HSE06@PBE predicts that Mg3PAs (Pmm2, #25) ((001) biaxial strain, ε = +1%) has a calculated bandgap of 1.94 eV.
PBE predicts that ordered In0.25Ga0.75N (P-4m2, #115) has a calculated bandgap of 0.90 eV. As measured, In0.25Ga0.75N (alloy, wurtzite, P63mc) has a band gap of 2.71 eV (film, spectroscopic ellipsometry).
vdW-DF2 gives Pb2NiN2 (I4/mmm, #139) (under 12 GPa) a calculated bandgap of 0.00 eV.
LDA predicts that ordered Ge0.5Sn0.5O (Cmc21, #36) has a calculated bandgap of 1.42 eV.
PBE gives ordered CdSe0.5Te0.5 (P-4m2, #115) a calculated bandgap of 0.38 eV.
LDA gives Ni3Cu3Sn2 (Pmm2, #25) (shear strain of +4.5% between the [010] and [001] directions) a calculated bandgap of 0.00 eV.
PBE0@PBE predicts that cubic zirconium(IV) oxide has a calculated bandgap of 6.06 eV. In experiments on it, the band gap is 5.8 eV (cubic fluorite, indirect).
WC gives CsBr (P63/mmc) a calculated bandgap of 4.65 eV. Experiment gives CsBr (Pm-3m) a band gap of 7.3 eV.
HSE06@PBE predicts that Cs5LiS3 (P-62m, #189) (under 2 GPa) has a calculated bandgap of 2.33 eV.
AM05 predicts that ordered Ge0.5Si0.5O2 (Cmmm, #65) has a calculated bandgap of 3.34 eV.
HSE06@PBE predicts that Ga3PAs2 (Imm2, #44) has a calculated bandgap of 1.76 eV.
PBE+D3(BJ) gives ordered In0.5Ga0.5Se (P-6m2, #187) ((0001) biaxial strain, ε = +0.8%) a calculated bandgap of 0.32 eV.
PW91 gives Ni3Fe (R-3m, #166) ((0001) biaxial strain, ε = +1.5%) a calculated bandgap of 0.00 eV.
PBE predicts that lead zirconate titanate 50/50 (Pb2ZrTiO6) (Amm2, #38) has a calculated bandgap of 2.29 eV.
PBE0@PBE predicts that CdBeSeTe (Pmm2, #25) has a calculated bandgap of 2.55 eV.
PBE gives ScHfMo2Ga2 (Amm2, #38) (uniaxially strained by +3% along [010], zero transverse strain) a calculated bandgap of 0.00 eV.